Task: estimate the DFT (r2SCAN) result for tetragonal Ti₄CO (I4̄m2).
Answer: density ρ 4.72 g/cc, formation energy with respect to competing phases 37 meV per atom, cohesion energy 6.22 eV/atom and N(EF) 0.46 per eV per atom

Task: estimate the DFT (r2SCAN) result for monoclinic Sc₅Se₅S₂ (C2/m).
Answer: atomic volume 21 Å^3/atom

Q: What does DFT (r2SCAN) give for orthorhombic Ac₃Cd₂In₃ (Cmcm)?
A: The incompressibility is 48 GPa.

Q: What does derived from HSE06, and from the study of doping limits (r2SCAN+rVV10, against HSE06's band edges) give for tetragonal Hg₂GeSiP₄ (I4̄)?
A: The energy span from the hole-doping limit to the electron-doping limit is 1.11 eV.

Q: What does DFT (r2SCAN) give for orthorhombic MgAu₁₄In (Amm2)?
A: The formation energy from the elements is -0.1 eV/atom.

Task: estimate the r2SCAN+U result for V2O3 (C2/c).
Answer: G-modulus 98 GPa and Young's modulus E 255 GPa
When V2O3 (α-Al2O3 type (trigonal), R-3c) is measured, the shear modulus is 80.18 GPa (single crystal, 273 K, Hill average, ultrasonic pulse).

Task: estimate the the study of doping limits (r2SCAN, against HSE06's band edges) result for monoclinic gallium(III) telluride (Ga₂Te₃) (Cc).
Answer: EC − EF at the n-type doping limit 0.17 eV and EF − EV at the p-type doping limit -0.18 eV

Q: What does G0W0 from r2SCAN give for orthorhombic Sb₃AsS₆ (Pmc2₁)?
A: The calculated G0W0 band gap is 1.49 eV.

Q: What does r2SCAN+U give for triclinic SrCo₂(AsO₄)₂ (P1̄)?
A: The maximum local magnetic moment is 2.58 μ_B, the net magnetization is 0.00 T and the energetic preference for ferromagnetism over the lowest-lying alternative ordering is -5 meV per magnetic atom.

Q: What does an estimate of Ce³⁺'s light (PBEsol ΔSCF and a learned potential's force constants, scaled to measurement) give for orthorhombic Gd(CN₂)F (Cmcm)?
A: The estimated Ce³⁺ 5d→4f emission energy is 2.97 eV.

Q: What does G0W0 from r2SCAN (with r2SCAN's spin-orbit coupling added) give for orthorhombic CaZnO₂ (Pnma)?
A: The calculated energy of the minimum direct gap above Eg in G₀W₀ with SO coupling is 0.07 eV.

Task: estimate the DFT (r2SCAN) result for monoclinic BaCrTeO₆ (C2).
Answer: G-modulus 38 GPa and Young's modulus E 101 GPa

Task: estimate the r2SCAN+rVV10 result for monoclinic Cs₃TiTe₃ (C2/m).
Answer: atomic volume 45 Å^3/atom

Q: What does DFT (r2SCAN) give for monoclinic sodium zinc orthosilicate (Na₂ZnSiO₄) (Pc)?
A: The density ρ is 3.39 g/cc, the formation energy with respect to competing phases is -19 meV per atom and the cohesion energy is 4.80 eV/atom.
In experiments on Na2ZnSiO4 (Pc), the density is 3.4 g/cm³ (single crystal).

Q: What does r2SCAN+rVV10 give for columbite-type cadmium metaniobate?
A: The formation energy from the elements is -2.6 eV/atom.

Q: What does DFT (r2SCAN) give for neutral V_N in orthorhombic CaHo₂ZrN₄ (Fmm2) (at the N-rich extreme)?
A: The formation enthalpy is 3.5 eV.